Simulation summary

With WC, we obtain for a (010) slab of Ca3PdCu intermetallic (thickness t ≈ 8 Å (ordered-cell indices)) a work function φ of 2.06 eV.
Calculations on CdZn4Se3Te2 [C2] with r2SCANh yield a calculated bandgap of 1.74 eV.
With HSE12, we obtain for the (100) surface of Mo3CoNi2Si3 (molybdenum cobalt nickel silicide) [Imm2] (film 3.7 angstroms in thickness) a calculated bandgap of 0.00 eV.
Calculations on a (100) slab of Pt5Ag6 intermetallic (≈9-Å-thick layer, film plane {211} in the underlying cubic frame, outermost Pt exchanged for Pd) with vdW-DF-cx yield a density of states within about 0.2 eV of the Fermi energy of 0.507 states/eV per atom.
With HSE, we obtain for a neutral indium monovacancy (4-fold site) in barium indate [Pmm2] (36-atom supercell) (remark: doubtful: the moment doesn't fit the electron count, so bands are partly filled on this k-mesh) a calculated maximum gap around the Fermi energy of 1.433 eV, a calculated E_LUMO − E_HOMO of 0.000 eV, a net spin magnetic moment per cell of 2 μB and a largest atomic spin magnetic moment of 0.812 μB. When Ba2In2O5 (Ima2) is measured, the optical gap is 2.94 eV (at an unstated temperature, by diffuse reflectance spectroscopy, on a polycrystal).
With PBEsol+D3, we obtain for neutral strontium on the barium site in Ba2Sr7 intermetallic [P-31m] (27-atom supercell) a calculated E_LUMO − E_HOMO of 0.000 eV.
Calculations on S substituting for Se in a sheet of Mg2SeI2 (1 in 7) with GGA-PBEsol yield a substitution energy of -0.24 eV.
With r²SCAN, we obtain for a (10-10) slab of Na3Ba3AsSb2 (thickness: approx. 7 Å, indexing: ordered cell, substitution: Sr for outermost Ba) an E_vac − E_VBM of 3.31 eV.
Calculations on NbCrN [P4/nmm] with r²SCAN yield a formation energy of -0.81 eV atom⁻¹.
Calculations on ZnSbI [Cmcm] with PBEsol+D3(BJ) yield an electron effective mass of 0.15 m₀.
With optB86b-vdW, we obtain for nickel substituting for iron (8-fold site) in Fe5Ge3 (iron germanide) [P63/mcm] (1 out of 20) a density of states within about 0.4 eV of the Fermi energy of 0.968 states/eV per atom, a spin polarization ratio near the Fermi energy of -58.06 %, a net spin magnetic moment per cell of 36.01 μB and a largest atomic spin magnetic moment of 2.294 μB.
Calculations on a (110) slab of La3RhAu intermetallic (thickness: approx. 12 Å, indexing: ordered cell, substitution: Lu for outermost La) with r²SCAN yield a calculated bandgap of 0.00 eV.
With rev-vdW-DF2, we obtain for a two-dimensional structure of Sb4SSeTe4 [Cm] (1-layer slab) a formation energy of -0.10 eV atom⁻¹.
Calculations on Zr3AlSe (zirconium aluminum selenide) [Cmcm] with HSE yield a formation energy of -0.79 eV atom⁻¹.
Calculations on SrCa3Rh intermetallic [P-1] with r²SCAN yield a density of states within about 0.2 eV of the Fermi energy of 0.609 states/eV per atom.
Calculations on the (11-20) surface of BaCaNi4Ge2 (barium calcium nickel germanide) [P-6m2] (film 10.2 angstroms in thickness) with BLYP (remark: doubtful) yield a density of states within about 0.2 eV of the Fermi energy of 0.670 states/eV per atom.
With GGA-PBEsol, we obtain for Fe3Pt2Ni5 intermetallic [P2/m] a calculated bandgap of 0.00 eV.
With LDA, we obtain for a neutral V-on-Te antisite (site 2 of 4) in TaV3Te8 [P-6m2] (36-atom cell, from the pure elements) (remark: doubtful: it includes the strain energy of another functional's geometry) an E_form of 3.65 eV.
With r²SCAN, we obtain for Cs2ThBrI5 [I4mm] a calculated maximum gap around the Fermi energy of 3.556 eV and a calculated E_LUMO − E_HOMO of 3.556 eV.
With GGA-PBEsol, we obtain for the (100) surface of TiAl6 intermetallic [C2/m] (film 4.7 angstroms in thickness) a surface energy per unit area of 1.06 J/m2.
With r²SCAN, we obtain for the (100) surface of LaPd5Al2 [I4/mmm] (10.4 Å film) a nearest-neighbor distance averaged over all atoms of 2.619 Å, a separation of the film's two opposite outermost atomic planes of 8.667 Å and a shortest interatomic contact of 2.466 Å.
With r2SCAN+D3(BJ)-ATM, we obtain for a neutral yttrium monovacancy (site 1 of 3) in Y5HfN6 (yttrium hafnium nitride) [C2/m] (36-site supercell, all Δμ = 0 relative to the elemental phases) an E_form of 4.86 eV.
Calculations on Cu4Al4Te3SeS4 [P1] with r2SCAN-L (remark: doubtful: it includes the strain energy of another functional's geometry) yield a formation energy of -0.67 eV atom⁻¹.
Calculations on the (10-10) surface of Hf3RhAu2Al3 [P-62m] (11.5 Å film) with r²SCAN yield a work function φ of 3.70 eV.
Calculations on Ni2Sn2Sb (nickel tin antimonide) [P21/m] with GGA-PBEsol yield a cell volume per atom of 18.5 Å³/atom.
With r2SCAN+D3(BJ), we obtain for neutral silver on the platinum site (4-fold site) in Sr2Pt3AgSn4 intermetallic [P-4m2] (30-site supercell, all Δμ = 0 relative to the elemental phases) an E_form of 0.93 eV.
Calculations on Pt2GeSn(100) [Pmmn] (film 4.0 angstroms in thickness) with r2SCAN+SOC yield a work function φ of 4.80 eV.
Calculations on the (11-20) surface of KTlCl2 (potassium thallium chloride) [R3m] (film 6.5 angstroms in thickness) with r²SCAN yield an E_vac − E_VBM of 5.83 eV.
Calculations on ZrSnS4 (zirconium tin sulfide) [Pmc21] with LAK (remark: doubtful: it includes the strain energy of another functional's geometry) yield a formation energy of -1.10 eV atom⁻¹.
With GGA-PBEsol, we obtain for lead substituting for aluminum (5-fold site) in LaPdAgAl2 intermetallic [Cmme] (1 out of 12) a substitution energy of 0.71 eV.
With GGA-PBEsol, we obtain for Ba2Pd6GeAs [R-3m] an elastic constant C33 of 129.7 GPa, an elastic constant C44 of 20.87 GPa, a VRH Poisson's ratio of 0.377, a longitudinal wave velocity of the polycrystalline aggregate of 3.987 km/s, a polycrystalline shear wave velocity of 1.771 km/s and a Debye temperature Θ_D from the average sound velocity of 215.1 K.
Calculations on Fe2PtPdGaSi [P4mm] with SevenNet-0 (machine-learned potential) yield a cell volume per atom of 13.2 Å³/atom.